Simulation summary

## Rb2Zn3SiAs4 in Ibam
r2SCAN+rVV10 results
formation energy per atom: -0.5 eV per atom

## Cu32Hg15CrO64 in I-4
r2SCAN+U results
formation energy per atom: -0.6 eV per atom

## C15 Fe₂Lu in #227
DFT (r2SCAN) results
formation energy per atom: -0.1 eV per atom

## RhAsO₄ in #109
DFT (r2SCAN) results
formation energy per atom: -1.1 eV per atom

## Hf₄N in #221, spin polarisation off
DFT (r2SCAN) results
formation energy per atom: -0.8 eV per atom

## Hf₃LiAs₄ in #13
DFT (r2SCAN) results
formation energy per atom: -1.1 eV per atom

## CeMgCu2 in P63/mmc
DFT (r2SCAN) results
formation energy per atom: -0.1 eV per atom

## ZnWO4 in P2/c
hybrid DFT (HSE06) results
formation energy per atom: -2.0 eV per atom
experiment: formation enthalpy = -1235 kJ/mol (298 K)

## HfMnIr2 in P4/mmm
DFT (r2SCAN) results
formation energy per atom: -0.8 eV per atom

## BiO₂ in #15
optB86b-vdW results
formation energy per atom: -1.1 eV per atom

## ZnK₂S₂ in #72
r2SCAN+rVV10 results
formation energy per atom: -1.3 eV per atom

## NiIn36Te17Se18 in P3m1
r2SCAN+rVV10 results
formation energy per atom: -0.5 eV per atom

## reidite (ZrSiO4) in I41/a
DFT (r2SCAN) results
formation energy per atom: -3.4 eV per atom
experiment: ZrSiO4 (zircon, I41/amd): formation enthalpy = -2023.8 kJ/mol (298 K)

## BiAgO₂ in #11
vdW-DF3-opt2 results
formation energy per atom: -0.9 eV per atom

## PuCo2Si2 in I4/mmm
DFT (r2SCAN) results
formation energy per atom: -0.6 eV per atom

## Bi₂Pb₄Se₇ in #166
DFT (r2SCAN) results
formation energy per atom: -0.6 eV per atom

## Mo₂₇C in #139, spin polarisation off
DFT (r2SCAN) results
formation energy per atom: 0.1 eV per atom

## RuSn₃Zr₁₂O₃₂ in #160
DFT (r2SCAN) results
formation energy per atom: -3.2 eV per atom

## Pb₃Sc₅ in #193, spin polarisation off
r2SCAN+rVV10 results
formation energy per atom: -0.6 eV per atom
experiment: Pb3Sc5 (P63/mcm): formation enthalpy = -490 kJ/mol (give or take 0.03, by direct synthesis calorimetry)

## triclinic CaSi₂O₅
r2SCAN+rVV10 results
formation energy per atom: -3.2 eV per atom
experiment: formation enthalpy = -2483 kJ/mol, or -3.217 eV per atom (by high-temperature oxide melt calorimetry)

## SnSc₃B in #221
DFT (PBEsol) results
formation energy per atom: -0.6 eV per atom

## V2MoO8 in Cmm2
r2SCAN+rVV10 results
formation energy per atom: -2.3 eV per atom

## GaCo₄Mn₃ in #229
DFT (r2SCAN) results
formation energy per atom: -0.2 eV per atom

## Zn₇MoGe₈As₁₂P₄ in #1
DFT (r2SCAN) results
formation energy per atom: -0.2 eV per atom